Benchmark for TcBr3 (Pmmn)

Volume
- calculated, r2SCAN+rVV10: 27.28 Å³/atom
- lab: 26.39 Å³/atom (149 K, diffraction)